[WC] C15 LaNi2 (space group Fd-3m), -4.5% biaxial strain in the (001) plane, other dimensions held: density of states within about 0.2 eV of the Fermi level = 0.589 states/eV per atom
[PBEsol] Fe-Pd-Ni compound Fe2PdNi (space group #123), (001) biaxial strain, ε = +3%: density of states within about 0.2 eV of the Fermi level = 0.703 states/eV per atom, mean Fermi velocity = 4.310 10⁵ m/s, spin polarisation near the Fermi level = -56.53 %, largest spin moment on one atom = 2.790 μB, mean in-plane stress, positive in tension = 7.691 GPa
[PBE] iron boride FeB (space group #62), uniaxial strain ε = -3% along [100]: density of states within about 0.2 eV of the Fermi level = 0.799 states/eV per atom, spin polarisation near the Fermi level = -78.81 %, largest spin moment on one atom = 1.138 μB; vs experimental value: unstrained FeB (Pnma): ordered moment 1.1 μB (for Fe, 4 K, magnetisation)
[PBEsol] Fe-Pt-Ni compound FePtNi6 (space group #123): density of states within about 0.2 eV of the Fermi level = 1.249 states/eV per atom, spin polarisation near the Fermi level = -61.53 %, largest spin moment on one atom = 2.808 μB